Calculated properties

[PBEsol+D3] monoclinic calcium magnesium gallium nitride CaMg₂Ga₂N₄ (Cm): calculated band gap = 1.67 eV
[HISS] Cs3Na3H4F2 (Amm2): calculated band gap = 3.18 eV
[HSE] monoclinic indium sulfide In₂S₃ (C2/m), ε_biax = +2% in the (001) plane: calculated band gap = 1.78 eV; vs measured: unstrained In2S3 (I41/amd): band gap 2.1 eV
[r2SCAN+D3(BJ)] 1T-HfSe2 (P-3m1), at 2 GPa (remark: doubtful: two programs disagree under rev-vdW-DF2): calculated band gap = 0.53 eV; vs measured: HfSe2 (P-3m1) at ambient pressure: band gap 1.1 eV
[HSE] HfGeSe4 (I41/a), +2.4% uniaxial strain along [100]: calculated band gap = 0.00 eV
[r2SCAN+SOC] TaSi (I41md): calculated band gap = 0.00 eV
[GW (G0W0 from HSE06)] monoclinic hafnium zirconium sulfide Hf₃ZrS₈ (Pm): calculated band gap = 2.06 eV
[LDA+SOC] tetragonal Ti₃Au intermetallic (P4/mmm), ε_biax = -1% in the (001) plane: calculated band gap = 0.00 eV; vs measured: unstrained Ti3Au (A15, Pm-3n): band gap 0 eV (a metal, no gap)
[r2SCAN+D3(BJ)] HfZrTiTe6 (R3): calculated band gap = 0.00 eV
[HSE06+D3(BJ)] triclinic Sn₂S₃Se (P1̄), ε_biax = +1.6% in the (100) plane: calculated band gap = 1.36 eV
[HSE] tetragonal sodium mercury tin selenide Na₂HgSnSe₄ (I4̄): calculated band gap = 1.95 eV
[WC] tetragonal scandium aluminum nitride ScAlN₂ (P4̄m2), at 4 gigapascals: calculated band gap = 2.05 eV
[optB88-vdW] cubic W₃Ir intermetallic (Pm3̄n): calculated band gap = 0.00 eV; vs measured: W3Ir (phase not stated): band gap 0 eV (a metal, no gap)
[AM05] tetragonal AlPS₄ (I4̄), ε_biax = -2% in the (001) plane: calculated band gap = 2.31 eV
[HSE12] Cs2KCuF6 (Fm-3m), -2.4% biaxial strain in the (111) plane, other dimensions held: calculated band gap = 5.11 eV
[HISS+SOC] monoclinic YBi₃S₄Se₂ (Pm): calculated band gap = 1.18 eV
[B1WC] Be3Zn3S5Se (P3m1), -1% biaxial strain in the (0001) plane: calculated band gap = 2.91 eV
[B3LYP] trigonal calcium osmium ruthenium oxide CaOsRuO₆ (P312) (remark: doubtful): calculated band gap = 1.69 eV
[optB88-vdW] rhombohedral magnesium gold nitride Mg₂AuN (R3m): calculated band gap = 0.00 eV
[HSE] hexagonal SrPt₃Sn₂ intermetallic (P6/mmm): calculated band gap = 0.00 eV
[HSE] cubic hafnium indium nitride Hf₃InN (Pm3̄m), lattice fixed to that of Ti₃InN: calculated band gap = 0.00 eV
[RS-DDH] KAlSiO4 (I-4): calculated band gap = 8.67 eV
[HSE] monoclinic tantalum tungsten vanadium phosphide TaW₂VP₄ (C2): calculated band gap = 0.00 eV
[TASK] orthorhombic PbGe₃Si₆ (Imm2): calculated band gap = 0.22 eV